{"formula": "Se1 Te1 W1", "sg": "P-6m2", "case": "V_Te× center, 24-atom cell", "xc": "HSE06@PBE", "theoretical widest gap in the density of states around EF [eV]": 0.708, "theoretical energy gap between occupied and unoccupied states [eV]": 0.708}
{"formula": "PbSb2O6", "sg": "P-31m", "case": "neutral Sb vacancy, 27-atom cell", "xc": "PBEsol0", "theoretical widest gap in the density of states around EF [eV]": 1.516, "theoretical energy gap between occupied and unoccupied states [eV]": 0.000, "experiment": "PbSb2O6 (P-31m): optical gap = 3.54 eV (taking the edge as indirect, at an unstated temperature, by diffuse reflectance, on a powder)"}
{"formula": "Al6 N8 Si1 Zn1", "sg": "Pm", "case": "C_N center (site 1 of 6), 1 in 16", "xc": "HSE06@PBE", "theoretical widest gap in the density of states around EF [eV]": 2.615, "theoretical energy gap between occupied and unoccupied states [eV]": 1.499, "total magnetization of the cell [μB]": 1, "maximum local spin moment [μB]": 0.171}
{"formula": "ordered Sn0.5Si0.5O2", "sg": "Cmmm", "xc": "PBE0", "theoretical widest gap in the density of states around EF [eV]": 4.393, "theoretical energy gap between occupied and unoccupied states [eV]": 4.393}
{"formula": "Cd2 Te3 Zn1", "sg": "I-4m2", "case": "Zn_Cd× center, 30-atom cell", "xc": "HSE06@PBE", "theoretical widest gap in the density of states around EF [eV]": 1.663, "theoretical energy gap between occupied and unoccupied states [eV]": 1.663}
{"formula": "Ga2 In1 O6 Sc1", "sg": "P-3m1", "case": "Al_Ga center, 1 in 6", "xc": "HSE03", "theoretical widest gap in the density of states around EF [eV]": 3.684, "theoretical energy gap between occupied and unoccupied states [eV]": 3.684}
{"formula": "alpha-cristobalite-like carbon dioxide", "sg": "P4_12_12", "case": "Sb_C center, 12.5% Sb", "xc": "LDA", "theoretical widest gap in the density of states around EF [eV]": 2.903, "theoretical energy gap between occupied and unoccupied states [eV]": 0.304}
{"formula": "ordered Cd0.6Hg0.2Zn0.2Te", "sg": "Cm", "case": "In_Cd center (site 3 of 3), 1 in 9", "xc": "PBEsol", "theoretical widest gap in the density of states around EF [eV]": 0.259, "theoretical energy gap between occupied and unoccupied states [eV]": 0.000}